{"compound": "intermetallic Fe5CoRh2", "space_group": "I4/mmm, no. 139", "method": "r2SCAN meta-GGA", "volume per atom [A^3/atom]": 12.6}
{"compound": "silver aluminum fluoride Ag3AlF8", "space_group": "C222, no. 21", "system": "+1% strain applied along the [100] axis", "method": "r2SCAN meta-GGA", "volume per atom [A^3/atom]": 15.4}
{"compound": "Ru3Pt2PdNi6", "space_group": "Pmm2", "method": "DFT (PBEsol)", "volume per atom [A^3/atom]": 12.3}
{"compound": "indium gallium arsenide In4GaAs5", "space_group": "I-4, no. 82", "method": "vdW-DF-C09", "volume per atom [A^3/atom]": 27.7}
{"compound": "rubidium sodium holmium fluoride Rb2NaHoF6", "space_group": "I4/m, no. 87", "method": "DFT (PBEsol)", "volume per atom [A^3/atom]": 17.2}
{"compound": "Cd5 S1 Se5 Zn1", "space_group": "P3m1, no. 156", "system": "-3% biaxial strain parallel to (0001)", "method": "HSE06 hybrid DFT", "volume per atom [A^3/atom]": 26.5}
{"compound": "calcium titanate-type magnesium aluminium oxide", "system": "+1.2% biaxial strain parallel to (001)", "lab value": "unstrained MgAl2O4 (Fd-3m): volume = 9.45 Å³/atom (diffraction)", "method": "DFT (PBEsol)", "volume per atom [A^3/atom]": 8.8}
{"compound": "tantalum molybdenum nitride Ta3MoN2", "space_group": "P3m1, no. 156", "system": "+1.5% biaxial strain parallel to (0001)", "method": "HSE06 hybrid DFT", "volume per atom [A^3/atom]": 13.2}
{"compound": "Cd3 S2 Se4 Zn3", "space_group": "Cm, no. 8", "method": "DFT (PBEsol)", "volume per atom [A^3/atom]": 24.1}
{"compound": "calcium manganese oxide Ca2MnO3", "space_group": "Immm, no. 71", "method": "DFT (PBEsol)", "volume per atom [A^3/atom]": 12.5}
{"compound": "C3H3BrN2O3", "space_group": "P21/m, no. 11", "system": "+1% biaxial strain parallel to (100)", "method": "MACE-MPA-0+D3(BJ) (machine-learned potential)", "volume per atom [A^3/atom]": 13.4}
{"compound": "cobalt aluminum silicide Co4Al3Si", "space_group": "P4/mmm, no. 123", "system": "external pressure of 5 GPa", "method": "HSE06 hybrid DFT", "volume per atom [A^3/atom]": 10.8}